We ran PET-OMAD-S (machine-learned potential) on ordered Cd0.5Zn0.5S in R3m (under biaxial strain of -3% in the (0001) plane) and found that its elastic strain energy is 14.33 meV/atom and its average in-plane normal stress (+ tensile, − compressive) is -3.616 GPa.

When cubic RuSrO3 in Pm-3m is calculated with GGA-PBE, the formation enthalpy is -1.75 eV per atom.

We ran LAK on TiNbMo4 in P2/m and found that its density of electronic states g(E) within roughly 0.2 eV on either side of the Fermi level is 0.770 states/eV per atom.

We ran GGA-PBEsol on VNbLi2F6 in R3 (under +3.38% shear between [0001] and [11-20]) (remark: doubtful) and found that its average nearest-neighbor distance ⟨d_NN⟩ is 1.974 Å, its shortest bond length from Li to its first coordination sphere is 1.927 Å and its longest Li bond length in the first coordination shell is 2.150 Å.

When PbTiO2Te in I4mm is calculated with r²SCAN, the density of electronic states g(E) within roughly 0.2 eV on either side of the Fermi level is 0.255 states/eV per atom.

When YAgO2 in P63/mmc is calculated with GGA-PBE, the atomic volume is 16.8 Å³ per atom.

When K2PbSnBr6 in P4/mmm (at 1 GPa) is calculated with GGA-PBE, the hole effective mass (harmonic mean over directions) is 0.084 m_e.

When Fe2Co6NiSi3 in I4/mmm (-1% uniaxial strain along [100]) is calculated with GGA-PBEsol, the c-axis lattice parameter is 16.64 Å, the mass per unit volume is 8.004 g/cm^3, the average nearest-neighbor distance ⟨d_NN⟩ is 2.370 Å, the shortest bond length from Co to its first coordination sphere is 2.350 Å, the longest Co bond length in the first coordination shell is 2.754 Å and the mean strain normal to the load axis is 0.391 %.

When Ta4CN in P31m (+1% biaxial strain in the (0001) plane) is calculated with GGA-PBEsol, the a-axis length is 5.365 Å, the c-axis lattice parameter is 9.731 Å, the mass per unit volume is 15.40 g/cm^3, the average nearest-neighbor distance ⟨d_NN⟩ is 2.161 Å, the shortest bond length from N to its first coordination sphere is 2.152 Å and the longest N bond length in the first coordination shell is 2.175 Å.

When Cd3S2Se in P3m1 is calculated with PBE0@PBE, the calculated minimum direct band gap is 2.402 eV.

When BiScO2S in I4mm is calculated with GGA-PBE, the lowest zone-centre optic mode frequency (negative when imaginary) is -47.49 cm-1, the mean electronic dielectric constant ε_∞ is 9.323, the orientationally averaged refractive index in the long-wavelength limit is 3.053 and the birefringence n_∥ − n_⊥ relative to the optic axis is -0.293.

When ZrHf2BC2 in P3m1 (-1% uniaxial deformation along [0001]) is calculated with PET-OMAD-S (machine-learned potential), the elastic strain energy is 1.029 meV/atom and the uniaxial stress (tension positive) is -2.645 GPa.

When WCr3O12 in Pmm2 (on the lattice of WRe3O12) is calculated with rVV10, the net magnetic moment μ is 0.02 μB/atom.

As measured, GaNaO2 (Pna21) has a volume of 13.12 Å³/atom (diffraction). We ran MACE-MPA-0 (machine-learned potential) on GaNaO2 in P4/mmm and found that its atomic volume is 10.3 Å³ per atom.

When Hf4AlN3 in P63/mmc (+1.5% biaxial strain in the (0001) plane, other dimensions held) is calculated with PET-MAD-S 1.6 (machine-learned potential), the elastic strain energy is 7.779 meV/atom and the average in-plane normal stress (+ tensile, − compressive) is 5.919 GPa.

We ran r²SCAN on Ag2Cu2SeTe in P4mm and found that its formation enthalpy is -0.06 eV per atom.

We ran WC on ScLiS2 in R-3m (under biaxial strain of -2% in the (0001) plane) and found that its calculated minimum direct band gap is 2.326 eV.

When Zr3STe5 in P3m1 is calculated with r²SCAN+D3(BJ), the formation enthalpy is -1.19 eV per atom.

We ran r²SCAN+D4 on AgNO2 in Imm2 (+2.4% [100] uniaxial strain, lateral dimensions fixed) and found that its calculated band gap E_g is 1.44 eV.

When Cd3SeTe2 in Imm2 is calculated with DFT-LDA, the atomic volume is 31.5 Å³ per atom.

When SiO2 in P6222 is calculated with GGA-PBEsol, the energy relative to the rutile phase is -53.66 meV/atom.

We ran SevenNet-l3i5 (machine-learned potential) on Co2YLaO6 in P-3m1 (remark: not the ground state; without LO-TO splitting) and found that its highest Γ-point phonon frequency is 802 cm-1.

We ran PET-OMAD-S (machine-learned potential) on dhcp Al in P63/mmc (pressurized to 6 GPa) and found that its lowest zone-centre optic mode frequency (negative when imaginary) is 111.0 cm-1.

We ran PET-MAD-S 1.6 (machine-learned potential) on PbSi3C4 in Pmm2 (in the SnSi3C4 lattice) and found that its lowest zone-centre optic mode frequency (negative when imaginary) is 131.5 cm-1.

We ran GGA-PBEsol on Al5ZnCu3Mn3 in P4mm (+1.6% [100] uniaxial strain, lateral dimensions fixed) and found that its net magnetic moment μ is 0.54 μB/atom.

When ordered BiSbSe0.5Te2.5 in R3m (-2.25% biaxial strain parallel to (0001), zero out-of-plane strain) is calculated with DFT-LDA (remark: doubtful: the gap is so narrow that the bands may be crossed or inverted), the calculated minimum direct band gap is 0.082 eV.

When ZrHf2Se6 in P-3m1 (under biaxial strain of +0.8% in the (0001) plane) is calculated with rev-vdW-DF2, the calculated minimum direct band gap is 1.077 eV.

As measured, CdO (Fm-3m) has a volume of 12.94 Å³/atom (diffraction). When wurtzite CdO is calculated with GGA-PBE, the atomic volume is 17.1 Å³ per atom.

Measurements on GaP0.5As0.5 (alloy, F-43m) find a band gap of 2.0 eV (300 K). We ran GW (G0W0 from PBE) on CuPt-ordered GaP0.5As0.5 and found that its calculated band gap E_g is 1.84 eV.

We ran PET-OMat-S (machine-learned potential) on ordered Sc0.875In0.125N in C2/m and found that its compression modulus is 189 GPa.

When SnCo3V3GeSi2 in Pm is calculated with DFT-LDA (remark: doubtful: it includes the strain energy of another functional's geometry), the formation enthalpy is -0.31 eV per atom.

We ran GGA-PBE on Hf2Ti3Mo3N8 in Pm (at 15 GPa) and found that its longest N bond length in the first coordination shell is 2.400 Å and its change in cell volume is -5.040 %.